Calculations on tetragonal Ga2AlAs3(100) (space group I-4m2) (10.2 Å slab) with LDA yield an E_vac − E_VBM of 5.25 eV.
Calculations on an ultrathin sheet of rhombohedral MnBi2Se2Te2 (space group R3m) (2-layer slab) with PBE+D3(BJ) (remark: doubtful) yield an E_vac − E_VBM of 4.08 eV.
With HSE06@PBE, we obtain for the (100) surface of alpha-CdSO4 (space group Pmn21) (6.6 Å film) an E_vac − E_VBM of 8.95 eV.
With LDA, we obtain for an ultrathin sheet of monoclinic Zr3S4Se2 (space group C2/m) (1-layer) an E_vac − E_VBM of 6.08 eV.
With rev-vdW-DF2, we obtain for an ultrathin sheet of TiZr2S6 an E_vac − E_VBM of 6.30 eV.
With GGA-PBEsol, we obtain for trigonal ordered In0.5Ga0.5N(11-20) (space group P3m1) (6.7 Å slab) an E_vac − E_VBM of 5.54 eV.
Calculations on an ultrathin sheet of rhombohedral BiSbSe2Te (space group R-3m) (2-layer slab) with LDA yield an E_vac − E_VBM of 5.45 eV.
Calculations on the (001) surface of MgO (space group Fm-3m) (8.4 Å film) with r²SCAN yield an E_vac − E_VBM of 5.45 eV. Measurements on MgO (Fm-3m) find an ionisation energy of 6.7 eV (MIES).
Calculations on tetragonal AlB2N3(100) (space group I-4m2) (8.1 Å slab) with r²SCAN yield an E_vac − E_VBM of 5.56 eV.
With GGA-PBE, we obtain for trigonal ordered In0.5Ga0.5As(11-20) (space group P3m1) (8.3 Å slab) an E_vac − E_VBM of 5.11 eV.
With r2SCAN+D4, we obtain for a sheet of Sb2S3 (space group R-3m) (1 layer) an E_vac − E_VBM of 5.94 eV.
Calculations on a (110)-oriented slab of GaP (gallium monophosphide) (≈12-Å-thick layer) with HSE06@PBE yield an E_vac − E_VBM of 5.76 eV.
Calculations on the (11-20) face of rhombohedral NaYS2 (sodium yttrium sulfide) (space group R-3m) (9.8 Å slab) with GGA-PBEsol yield an E_vac − E_VBM of 4.73 eV.
Calculations on zinc-blende indium monophosphide(110) (4.2 Å slab) with LDA yield an E_vac − E_VBM of 5.42 eV. Experimentally, it has an ionisation energy of 5.77 eV (single crystal, (110) face, 1x1 surface).
With r²SCAN, we obtain for the (110) surface of ZnSnSb2 (space group I-42d) (8.9 Å film) an E_vac − E_VBM of 4.68 eV.
Calculations on the (001) face of orthorhombic CaI2 (calcium diiodide) (space group Pnnm) (11.4 Å slab) with PBEsol+D3(BJ) yield an E_vac − E_VBM of 5.80 eV.
Calculations on zinc-blende gallium mononitride(110) (space group F-43m) (8.0 Å slab) with PBE0@PBE yield an E_vac − E_VBM of 6.99 eV. Measurements on GaN (P63mc) find an ionisation energy of 7.5 eV (p-type; sum of electron affinity and band gap).
Calculations on monoclinic GeSi2N4(010) (space group P21/m) (4.4 Å slab) with LDA yield an E_vac − E_VBM of 6.27 eV.
Calculations on the (010) surface of Li2PdO2 (space group Immm) (3.8 Å film) with GGA-PBE yield an E_vac − E_VBM of 3.81 eV.
Calculations on an ultrathin sheet of rhombohedral bismuth(III) iodide (space group R-3) (1-layer) with PBEsol+D3(BJ) yield an E_vac − E_VBM of 6.23 eV. Experimentally, BiI3 (R-3) has an ionisation energy of 6.3 eV (film, ultraviolet photoelectron spectroscopy).
With r2SCANh+D4, we obtain for the (10-10) face of zincite (zinc monoxide) (14.2 Å slab) an E_vac − E_VBM of 6.56 eV. In experiments on the (10-10) surface of ZnO (P63mc), the ionisation energy is 7.82 eV ((10-10) face).
With GGA-PBEsol, we obtain for monoclinic LiCuO2(100) (space group C2/m) (10.0 Å slab) an E_vac − E_VBM of 6.06 eV.
With GGA-PBEsol, we obtain for the (010) surface of SnSiO4 (space group Cmmm) (12.9 Å film) an E_vac − E_VBM of 7.32 eV.
Calculations on an ultrathin sheet of orthorhombic BN (boron nitride) (space group Fmm2) (3-layer slab) with LDA yield an E_vac − E_VBM of 5.98 eV.
With LDA, we obtain for trigonal GaAlNP(11-20) (space group P3m1) (5.2 Å slab) an E_vac − E_VBM of 5.54 eV.
With GGA-PBE, we obtain for rhombohedral AuGaTe2(11-20) (space group R3m) (4.5 Å slab) an E_vac − E_VBM of 5.38 eV.
With rev-vdW-DF2, we obtain for an ultrathin sheet of rhombohedral ScGeSbTe4 (space group R3m) (2-layer slab) (remark: doubtful) an E_vac − E_VBM of 4.85 eV.
With revPBE+D3(BJ), we obtain for an ultrathin sheet of monoclinic ordered Sn0.5Si0.5SSe (space group Pm) (1-layer) (remark: doubtful) an E_vac − E_VBM of 5.54 eV.
Calculations on zinc-blende ZnSe(110) (space group F-43m) (8.0 Å slab) with PBEsol+D3(BJ) yield an E_vac − E_VBM of 5.86 eV. Measurements on the (110) surface of ZnSe (F-43m) find an ionisation energy of 6.82 eV ((110) face, photothreshold).
With GGA-PBE, we obtain for a sheet of Mg2ZnCl6 an E_vac − E_VBM of 7.97 eV.
With LAK, we obtain for hexagonal NaBeAs(11-20) (space group P63/mmc) (7.6 Å slab) an E_vac − E_VBM of 4.78 eV.
With HSE06@PBE, we obtain for wurtzite zinc monosulfide(10-10) (space group P63mc) (13.3 Å slab) an E_vac − E_VBM of 6.84 eV. When ZnS (phase not stated) is measured, the ionisation energy is 7.5 eV.